DFT results

ZnTiIr2 (space group Fm-3m), -2.4% (111) biaxial strain
functional: LDA
calculated band gap: 0.0 eV

Ga2AlSbAs2 (space group Cm)
functional: GW (G0W0 from PBE)
calculated band gap: 1.3 eV

GeSiN2O (space group Cm), uniaxially strained by -0.5% along [100]
functional: HSE06@PBE
calculated band gap: 4.9 eV

Al2AsBi (space group P3m1), on the lattice of Al2AsSb
functional: PBE0
calculated band gap: 1.0 eV

Mg2Cd2S3Se (space group P3m1)
functional: PBEsol
calculated band gap: 1.2 eV

MgZn2O3 (space group Cm), +2% uniaxial strain along [010]
functional: revPBE
calculated band gap: 1.5 eV
measured: MgZn2O3 (alloy, P63mc): band gap = 3.99 eV (film, optical transmission)

AlMoN2 (space group P-3m1), at p = 6 GPa
functional: r²SCAN
calculated band gap: 0.0 eV

Ba2HgZnO4 (space group P2), +4.5% (100) biaxial strain
functional: HSE06@PBE
calculated band gap: 2.7 eV

InGaP2 (space group P3m1), -2.25% (10-10) biaxial strain
functional: HSE06@PBE
calculated band gap: 1.3 eV
measured: InGaP2 (phase not stated): band gap = 1.83 eV (p-type)

ζ′-Au5Sn (space group R32), in the Au5Ga lattice
functional: LDA
calculated band gap: 0.0 eV
measured: unstrained Au5Sn (R32): band gap = 0 eV (a metal, no gap)

In2AlAsSb2 (space group Pm), +0.5% (010) biaxial strain
functional: PBE
calculated band gap: 0.0 eV

H2ZrTeO6 (space group R-3)
functional: GW (G0W0 from PBEsol)
calculated band gap: 4.6 eV

Ga3PSb2 (space group P3m1)
functional: HSE06
calculated band gap: 0.0 eV

Cd2Zn2S3Se (space group P3m1), +3% biaxial strain parallel to (0001), zero out-of-plane strain
functional: LDA
calculated band gap: 0.9 eV

ScInGa2O6 (space group R3)
functional: GW (G0W0 from PBE)
calculated band gap: 4.4 eV

GeBiSb3Te7 (space group P3m1)
functional: rev-vdW-DF2
calculated band gap: 0.2 eV

YSeH (space group P-6m2), uniaxially strained by -2.4% along [11-20]
functional: HSE06@PBE
calculated band gap: 2.4 eV

SnSi7C8 (space group P3m1), +2.4% biaxial strain parallel to (0001), zero out-of-plane strain
functional: r²SCAN
calculated band gap: 1.4 eV

CuScSn2O6 (space group R3)
functional: PBE
calculated band gap: 0.0 eV

GeBi2S2Te2 (space group I-4m2)
functional: r2SCAN+rVV10
calculated band gap: 0.0 eV

Ag2NiSn (space group Pm)
functional: PW91
calculated band gap: 0.0 eV

Si2CGe (space group I-42d), +2% (001) biaxial strain
functional: WC
calculated band gap: 0.2 eV

Mg2Hg6SeSTe6 (space group R3m)
functional: PBEsol
remark: doubtful: the gap is so narrow that the bands may be crossed or inverted
calculated band gap: 0.0 eV

zinc silicon nitride (ZnSiN2) (space group P3m1), +1% (11-20) biaxial strain
functional: HSE06@PBE
calculated band gap: 1.9 eV

2H-metallic silver, +1.5% biaxial strain parallel to (0001), zero out-of-plane strain
functional: SCC-DFTB (tight binding)
calculated band gap: 0.0 eV
measured: unstrained Ag (Fm-3m): band gap = 0 eV (a metal, no gap)

In2Al3BN6 (space group Cm), in the Ga2Al3BN6 lattice
functional: r²SCAN
calculated band gap: 2.5 eV

CdSn2Zn3O6 (space group Pmm2), at p = 6 GPa
functional: HSE06
calculated band gap: 0.0 eV

CsYHgSe3 (space group Cmcm)
functional: TASK
calculated band gap: 2.6 eV
measured: band gap = 2.54 eV (orthorhombic, single crystal, (001) face, measured on (001) crystal face)

Ta3VS10 (space group P-4)
functional: PBE
remark: doubtful: it relaxed to a cell whose proportions differ from the given one's by over 8%
calculated band gap: 0.5 eV

strontium tin oxide (SrSnO3) (space group R-3)
functional: PBE0@PBE
calculated band gap: 5.2 eV
measured: SrSnO3 (Pnma): band gap = 3.93 eV

ZnPbSSe (space group R3m)
functional: r²SCAN
calculated band gap: 0.2 eV

rocksalt sodium fluoride (space group Fm-3m), +1.5% (111) biaxial strain
functional: GW (G0W0 from PBE)
calculated band gap: 10.5 eV
measured: unstrained NaF (Fm-3m): band gap = 11.5 eV (approximate)